DFT results

At the GGA-PBEsol level, the (11-20) surface of BaCdOPo in P63mc (4.5 Å film) shows a theoretical minimum direct band gap of 2.045 eV.
At the HISS level, YInV2O8(100) surface in #119 (3.5 Å thick) shows a theoretical minimum direct band gap of 4.608 eV.
According to HSE06+D3, a sheet of Pt2SSe3 in Pm (2 layers) has a theoretical minimum direct band gap of 1.480 eV.
At the HLE16 level, the (010) surface of MgHg2Te3 in Imm2 (20.6 Å film) shows a theoretical minimum direct band gap of 1.182 eV.
At the HSE level, CuCd2InSe4(010) surface in #8 (4.2 Å thick) shows a theoretical minimum direct band gap of 2.273 eV. As measured, bulk CuCd2InSe4 (alloy, F-43m) has a band gap of 1.05 eV.
According to HSE, In2HfCl2Br4(001) surface in #12 (11.9 Å thick) has a theoretical minimum direct band gap of 3.917 eV.
According to GGA-PBEsol, Ca6Sn2O(10-10) surface in #164 (11.9 Å thick) has a theoretical minimum direct band gap of 0.244 eV.
According to HSE, MgCdHg3Te5(010) surface in #44 (9.2 Å thick) has a theoretical minimum direct band gap of 1.639 eV.
According to HSE, a film, in (110) orientation, of Rb3Bi (thickness t ≈ 10 Å) (remark: doubtful) has a theoretical minimum direct band gap of 0.283 eV.
At the r²SCAN level, RbSnInCl6 in P312 shows a theoretical minimum direct band gap of 3.387 eV.
According to HSE12s, Ag3Zn2F8(110) surface in #12 (11.1 Å thick) has a theoretical minimum direct band gap of 0.195 eV.
At the N12 level, the (010) surface of CsRbHOCl in Cm (6.5 Å film) shows a theoretical minimum direct band gap of 2.347 eV.
At the sX-LDA level, a 2D sheet of Mg2Al2S3Te2 in #164 (layer count 2) shows a theoretical minimum direct band gap of 3.279 eV.
According to GW (G0W0 from r2SCAN), Sr3SSe2(010) surface in #71 (9.2 Å thick) has a theoretical minimum direct band gap of 4.452 eV.
At the HSE06+D3 level, Ca2CdI6 in #12 shows a theoretical minimum direct band gap of 3.525 eV.
According to HISS, RbAu2PSe4(010) surface in #23 (8.0 Å thick) has a theoretical minimum direct band gap of 3.306 eV.
At the optB88-vdW level, BaAgSbSe3(010) surface in #11 (4.2 Å thick) shows a theoretical minimum direct band gap of 1.739 eV.
According to LDA, a film, in (110) orientation, of PbSbO2I (film thickness ~11 Å, plane indexed on the ordered lattice, Cl replacing the outermost I atoms) has a theoretical minimum direct band gap of 2.427 eV.
According to HSE, the (100) surface of Cs2Te3 in Immm (8.8 Å film) has a theoretical minimum direct band gap of 1.333 eV.
According to HSEsol+SOC, Cd2Zn3S3Se2(100) surface in #44 (4.0 Å thick) has a theoretical minimum direct band gap of 3.175 eV.
According to GGA-PBEsol, In2AlN2As(100) surface in #44 (5.5 Å thick) has a theoretical minimum direct band gap of 0.719 eV.
At the HSE12s level, SnGe(10-10) surface in #186 (H-capped slab of thickness 11.2 Å) shows a theoretical minimum direct band gap of 0.985 eV.
According to r2SCAN+D3(BJ)-ATM, InBiO4(010) surface in #65 (10.6 Å thick) has a theoretical minimum direct band gap of 0.510 eV.
At the HSE level, Ag2SiSeTe2(010) surface in #36 (7.4 Å thick) shows a theoretical minimum direct band gap of 1.971 eV.
According to HSE, Sc6AlN7 in #12 has a theoretical minimum direct band gap of 1.756 eV.
At the LDA level, Cd4ZnS4Te in #119 shows a theoretical minimum direct band gap of 0.276 eV.
At the TM level, Pb2SeTe in #31 shows a theoretical minimum direct band gap of 0.670 eV. When PbSe0.5Te0.5 (alloy, Fm-3m) is measured, the band gap is 0.3 eV (300 K, optical gap).
According to LDA, Ag2TeS2Se in #36 has a theoretical minimum direct band gap of 1.436 eV.
According to HSE, the (100) surface of MgBeZn2O4 in I-42m (6.6 Å film) has a theoretical minimum direct band gap of 1.901 eV.
According to HSE12s+SOC, the (100) surface of In4GaP4Sb in Imm2 (4.2 Å film) has a theoretical minimum direct band gap of 1.115 eV.
At the vdW-DF-cx level, Rb4Au2O in #12 shows a theoretical minimum direct band gap of 0.770 eV.
At the HISS level, BaAlSiF(100) surface in #129 (4.2 Å thick) shows a theoretical minimum direct band gap of 1.293 eV.